Computed values

Task: estimate the DFT-r2SCAN result for tetragonal Cu2Fe2O5Se2Sr3 in I4/mmm.
Answer: max. atomic moment 3.59 μB, magnetic polarization J 0.00 T and magnetic energy difference ΔE = E_other − EFM (lowest-energy other order) -367 meV per magnetic atom
When it is measured, the ordered moment is 3.6 μB (for Fe, 2 K, neutron powder diffraction).